Computed values

We ran PBEsol on a neutral oxygen interstitial (Oᵢ) in Zr₂N (P4₂/mnm, tetragonal) (N-rich case, periodic cell with 24 atoms) and found that its formation enthalpy is -4.67 eV.
When Te substituting for Sb in In3P2Sb (P3m1) (under +2% of biaxial strain in the (0001) plane ({111} on the underlying cubic axes), 1 in 4) is calculated with LDA (remark: doubtful: it includes the strain energy of another functional's geometry), the ΔE_sub is -0.18 eV.
When carbon incorporated on the nitrogen sublattice (C_N) (site 1 of 5) in HfZr₃TiN₅ (R3m, rhombohedral) (x_C = 20%) is calculated with LDA, the mean density of states in a window of roughly ±0.4 eV centred on E_F is 0.309 states/eV per atom.
We ran PBEsol on Ga2AlInAsSb3 (Cm) (remark: doubtful) and found that its Debye temperature from elastic wave velocities is 251.0 K.
We ran PBE on L1₀-ordered AgAu and found that its mean density of states in a window of roughly ±0.4 eV centred on E_F is 0.277 states/eV per atom, its Hill-averaged shear modulus G_H is 27.38 GPa, its Young's modulus (Voigt–Reuss–Hill average) is 76.11 GPa and its alloy formation energy referenced to the Fm3̄m phases of gold and silver is -61.71 meV per atom.
When a neutral boron interstitial (Bᵢ) in 4H-Cu (relative to the pure elements, supercell of 36 atoms) is calculated with SevenNet-l3i5 (machine-learned potential), the formation enthalpy is 1.67 eV.
When a neutral Se vacancy (site 4 of 5) in CdZn4Se5 (Cm) (30-atom cell, from the pure elements) is calculated with PBEsol, the formation enthalpy is 3.57 eV.
When CsCl-type MnPd is calculated with PBEsol (remark: not the ground state), the mean density of states in a window of roughly ±0.2 eV centred on E_F is 0.573 states/eV per atom, the electron spin polarization in an energy window around E_F is -53.85 % and the maximum local spin moment is 3.872 Bohr magnetons. When MnPd (CuAuI type, P4/mmm) is measured, the ordered moment is 4.4 μB (for Mn, 298 K, neutron diffraction).
When the (111) surface of Pd (Fm-3m) (9.1 Å film) is calculated with PBE, the mean nearest-neighbor separation is 2.780 Å, the geometric slab thickness excluding atomic radii is 6.814 Å and the shortest interatomic distance is 2.774 Å.
When a (100)-oriented surface of α-KHF₂ (I4/mcm, tetragonal) (d_slab = 8.2 Å) is calculated with r²SCAN, the ionization potential (IP) is 8.60 eV.
We ran HSE06 on a (100)-oriented surface of α-cristobalite SiO₂ (P4₁2₁2, tetragonal) (d_slab = 10.2 Å) and found that its calculated smallest direct gap is 3.804 eV. As measured, bulk SiO2 (P42/mnm) has an optical gap of 8.75 eV (single crystal, 290 K, optical absorption threshold).
We ran r²SCAN on V3Al (Pm-3n) (remark: doubtful) and found that its mean density of states in a window of roughly ±0.4 eV centred on E_F is 1.163 states/eV per atom and its electron spin polarization in an energy window around E_F is -20.57 %.